formula	symmetry	system	measured	functional	remark	result
tetragonal VGeP	P4/nmm	on the lattice of TaGeP	-	GGA-PBEsol	-	density of states within about 0.2 eV of the Fermi level 0.366 states/eV per atom
AuPt2Sn	P4/mmm	-	-	r2SCAN+rVV10	-	density of states within about 0.2 eV of the Fermi level 0.438 states/eV per atom; mean Fermi velocity 5.935 10⁵ m/s
spinel MgV2O4	Fd-3m	-	volume 10.66 Å³/atom (diffraction)	r²SCAN	not the ground state	volume 11 Å³/atom
monoclinic Ca3Hf2ZrN6	C2/m	-	-	GGA-PBEsol	-	volume 13 Å³/atom
orthorhombic MgZn2Se3	Imm2	-	-	HSE	-	calculated smallest direct gap 2.782 eV
cubic NiAl7	Fm-3m	on the lattice of TiAl7	-	GGA-PBEsol	-	largest spin moment on one atom 0.000 μB
orthorhombic ordered PbSe0.75Te0.25	Pmmm	-	-	GGA-PBEsol	-	volume 30 Å³/atom
tetragonal CdBiO2I	I4mm	-	CdBiO2I (alloy, I4/mmm): band gap 2.52 eV (nanostructure, optical absorption edge)	HSE	-	calculated smallest direct gap 2.719 eV
L12-ordered Fe3Pt	-	-	ordered moment 2.7 μB (Cu3Au type, for Fe, 4.2 K, atomically ordered)	r2SCAN+SOC	-	density of states within about 0.2 eV of the Fermi level 0.967 states/eV per atom; largest spin moment on one atom 3.058 μB; largest orbital moment on one atom, in size 0.087 μB
tetragonal ordered Si1.5Ge0.5C	I-4m2	-1.5% biaxial strain in the (100) plane	-	PET-MAD-S 1.6 (machine-learned potential)	-	volume 13 Å³/atom
hexagonal Re2N	P63/mmc	-	Re2N (phase not stated): formation enthalpy 1 kcal/mol (298 K)	GGA-PBEsol	-	energy of formation -0.1 eV/atom
trigonal TiAs2O6H2	P-3	on the lattice of TiAs2O6F2	-	HSE06+D3(BJ)	-	calculated smallest direct gap 5.031 eV
chalcopyrite BeSnAs2	-	-	-	sX-LDA	-	calculated smallest direct gap 1.274 eV
Al3Ga2N4As	R3m	-	-	GGA-PBEsol	-	calculated band gap 0.0 eV
NiAs-type MgSe	P63/mmc	-	-	GGA-PBEsol	-	lowest optical phonon at the zone centre (negative if imaginary) 125.9 cm⁻¹; mean lattice thermal conductivity at 300 K 5.025 W/(m K); lattice thermal conductivity across the c axis at 300 K 4.363 W/(m K); lattice thermal conductivity along the c axis at 300 K 6.349 W/(m K); mean lattice thermal conductivity at 300 K with a single isotope of each element 5.183 W/(m K)
Cu2CdSnS2Te2	Fmm2	-	-	PET-OMat-S (machine-learned potential)	-	volume 26 Å³/atom
CaLaAuGa	F-43m	-	-	vdW-DF-C09	-	volume 24 Å³/atom
trigonal Sc2N	P-3m1	-	-	LAK	-	volume 17 Å³/atom
monoclinic PtAl6	C2/m	-	-	GGA-PBEsol	-	bulk modulus 105 GPa
SiO2	C2221	-	volume 15.08 Å³/atom (diffraction)	BKS (force field)	-	volume 15 Å³/atom
cubic Mn3Ge	Fm-3m	-	Mn3Ge (P63/mmc): ordered moment 2.5 μB (for Mn, roughly, at 100 K, by neutron diffraction, on a powder)	HSE	-	density of states within about 0.2 eV of the Fermi level 0.542 states/eV per atom; spin polarisation near the Fermi level -67.69 %; largest spin moment on one atom 4.277 μB
rhombohedral ordered Sn0.125Si0.875	R3	-	-	PET-OMat-S (machine-learned potential)	-	volume 20 Å³/atom
rhombohedral ordered Ga0.5Al0.5BN2	R3m	at 3 GPa	-	GGA-PBEsol	without LO-TO splitting	top optical phonon 1158 cm-1
rhombohedral SrIrGe2	R-3m	-	-	HSE	-	lowest optical phonon at the zone centre (negative if imaginary) -52.99 cm⁻¹